Computed values

[SevenNet-l3i5 (machine-learned potential)] TaSiC2 in P63mc: C44 = 50.26 GPa
[PET-OMAD-S (machine-learned potential)] Ir4Cd in R-3m: C44 = 84.46 GPa, isotropic Poisson ratio (VRH) = 0.291, vL (polycrystal) = 4.763 km/s, speed of sound (shear waves, polycrystal) = 2.587 km/s, elastic-constant Debye temperature TD = 350.0 K
[DFT (r2SCAN)] Ni in Fm-3m: C44 = 147.0 GPa, highest spin magnetic moment among all atomic sites = 0.816 μB, isotropic Poisson ratio (VRH) = 0.285, vL (polycrystal) = 6.283 km/s, speed of sound (shear waves, polycrystal) = 3.443 km/s, elastic-constant Debye temperature TD = 521.5 K; vs experiment: C44 124.7 GPa (fcc), ordered moment 0.6 μB (for Ni, reduced to saturation at 0 K), Poisson's ratio 0.31 (293 K), longitudinal speed of sound 5.63 km/s (293 K, isotropic solid), transverse speed of sound 3078 m/s (polycrystal, hard), Debye temperature 450 K (calorimetric, low-temperature limit)
[DFT-LDA] PbSn2SSe2 in P3m1: C44 = 55.49 GPa, isotropic Poisson ratio (VRH) = 0.253
[MEAM (force field)] CoCu in P-3m1: C44 = 51.59 GPa, isotropic Poisson ratio (VRH) = 0.335, vL (polycrystal) = 5.458 km/s, speed of sound (shear waves, polycrystal) = 2.716 km/s, elastic-constant Debye temperature TD = 402.2 K
[PET-MAD-S 1.6 (machine-learned potential)] Sc2PBr3 in P4/mmm: C44 = 23.54 GPa
[SevenNet-l3i5 (machine-learned potential)] Ga3Al3P2As4 in P3m1: C44 = 26.75 GPa
[MACE-MPA-0+D3(BJ) (machine-learned potential)] SnSiO4 in I41md: C44 = 107.8 GPa, max. Γ phonon freq. (computed cell) = 865.5 cm^-1, isotropic Poisson ratio (VRH) = 0.320, vL (polycrystal) = 7.674 km/s, speed of sound (shear waves, polycrystal) = 3.952 km/s, elastic-constant Debye temperature TD = 608.9 K
[DFT (PBEsol)] ordered MgIn0.5Ga1.5O4 in R-3m: C44 = 63.24 GPa, isotropic Poisson ratio (VRH) = 0.308, vL (polycrystal) = 6.965 km/s, speed of sound (shear waves, polycrystal) = 3.667 km/s, elastic-constant Debye temperature TD = 548.2 K
[DFT (PBE)] hexagonal tungsten(VI) oxide in P6/mmm: C44 = 59.96 GPa, isotropic Poisson ratio (VRH) = 0.236, vL (polycrystal) = 7.226 km/s, speed of sound (shear waves, polycrystal) = 4.247 km/s, elastic-constant Debye temperature TD = 564.6 K; vs experiment: WO3 (phase not stated): Debye temperature 380 K (1 to 55 K, calorimetric, heat capacity)
[DFT (PBE)] RbAlGeO4 in P63: C44 = 24.96 GPa, isotropic Poisson ratio (VRH) = 0.269, vL (polycrystal) = 5.261 km/s, speed of sound (shear waves, polycrystal) = 2.958 km/s, elastic-constant Debye temperature TD = 383.8 K
[PET-OMAD-S (machine-learned potential)] Mg2AsI in R3m: C44 = 5.56 GPa
[GFN1-xTB (tight binding)] Bi4Te3Se3 in R-3m: C44 = 7.43 GPa, isotropic Poisson ratio (VRH) = 0.383
[DFT (PBEsol)] InGaSb2 in P3m1 (remark: doubtful): C44 = 19.37 GPa, isotropic Poisson ratio (VRH) = 0.278, Vickers hardness (empirical model) = 3.620 GPa, vL (polycrystal) = 3.720 km/s, speed of sound (shear waves, polycrystal) = 2.064 km/s, elastic-constant Debye temperature TD = 216.6 K
[PET-OMAD-S (machine-learned potential)] ScInN2 in R-3m: C44 = 82.30 GPa, isotropic Poisson ratio (VRH) = 0.258, vL (polycrystal) = 6.919 km/s, speed of sound (shear waves, polycrystal) = 3.951 km/s, elastic-constant Debye temperature TD = 573.5 K
[PET-OMAD-S (machine-learned potential)] Au2CdHfSn2 in R3m: C44 = 21.51 GPa
[MEAM (force field)] MnFeNi2 in I-4m2 (remark: not the ground state): C44 = 79.01 GPa
[PET-OMat-S (machine-learned potential)] Ru2RhCo2 in R3m: C44 = 120.2 GPa, isotropic Poisson ratio (VRH) = 0.234, vL (polycrystal) = 5.951 km/s, speed of sound (shear waves, polycrystal) = 3.505 km/s, elastic-constant Debye temperature TD = 494.6 K
[PET-OMat-S (machine-learned potential)] ordered Mg0.5Zn0.125Cd0.375Te in R3m: C44 = 11.10 GPa, max. Γ phonon freq. (computed cell) = 262.4 cm^-1, formation energy referenced to the R3m phases of MgCdTe2 and MgZnTe2 = 1.194 meV/atom
[DFT (PBEsol)] Ti4NbRu5 in P4/m: C44 = 94.08 GPa
[PBE+D3(BJ)] ordered In0.5Al0.5Sb in P-4m2: C44 = 31.12 GPa, isotropic Poisson ratio (VRH) = 0.281, vL (polycrystal) = 4.001 km/s, speed of sound (shear waves, polycrystal) = 2.208 km/s, elastic-constant Debye temperature TD = 230.4 K
[PET-OMat-S (machine-learned potential)] ordered In0.4Ga0.2Al0.4Sb in R3m: C44 = 20.35 GPa
[PET-OMat-S (machine-learned potential)] AgCuBr2 in R3m: C44 = 5.72 GPa, isotropic Poisson ratio (VRH) = 0.405, vL (polycrystal) = 2.892 km/s, speed of sound (shear waves, polycrystal) = 1.157 km/s, elastic-constant Debye temperature TD = 130.5 K
[SevenNet-0 (machine-learned potential)] ordered ZnSe0.5Te0.5 in P3m1: C44 = 11.53 GPa, isotropic Poisson ratio (VRH) = 0.359, vL (polycrystal) = 3.514 km/s, speed of sound (shear waves, polycrystal) = 1.649 km/s, elastic-constant Debye temperature TD = 185.1 K
[PET-OMat-S (machine-learned potential)] ordered Ge1.5Si1.5N4 in R-3m: C44 = 176.8 GPa, isotropic Poisson ratio (VRH) = 0.186, Vickers hardness (empirical model) = 30.14 GPa, vL (polycrystal) = 9.882 km/s, speed of sound (shear waves, polycrystal) = 6.138 km/s, elastic-constant Debye temperature TD = 958.9 K
[PET-MAD-S 1.6 (machine-learned potential)] Cs2LiGaH6 in P-3m1: C44 = 8.37 GPa, max. Γ phonon freq. (computed cell) = 1466 cm^-1, isotropic Poisson ratio (VRH) = 0.231, vL (polycrystal) = 3.084 km/s, speed of sound (shear waves, polycrystal) = 1.825 km/s, elastic-constant Debye temperature TD = 237.3 K
[DFT (PBEsol)] thorite (thorium orthosilicate): C44 = 60.67 GPa, isotropic Poisson ratio (VRH) = 0.347, vL (polycrystal) = 6.167 km/s, speed of sound (shear waves, polycrystal) = 2.983 km/s, elastic-constant Debye temperature TD = 420.7 K
[DFT (PBEsol)] cubic vacancy-ordered double perovskite rubidium hexaiodostannate (remark: doubtful): C44 = 7.77 GPa
[MACE-MPA-0 (machine-learned potential)] YLuSc2O6 in R3: C44 = 76.84 GPa, isotropic Poisson ratio (VRH) = 0.291, vL (polycrystal) = 6.720 km/s, speed of sound (shear waves, polycrystal) = 3.648 km/s, elastic-constant Debye temperature TD = 514.1 K
[MACE-MPA-0 (machine-learned potential)] ordered Mg0.4Cd0.4Hg0.2Te in R3m: C44 = 10.30 GPa, isotropic Poisson ratio (VRH) = 0.334
[PET-OMat-S (machine-learned potential)] NbSiC2 in P3m1: C44 = 10.35 GPa, isotropic Poisson ratio (VRH) = 0.387
[DFT (PBE)] TaWMo2 in Fm-3m: C44 = 100.2 GPa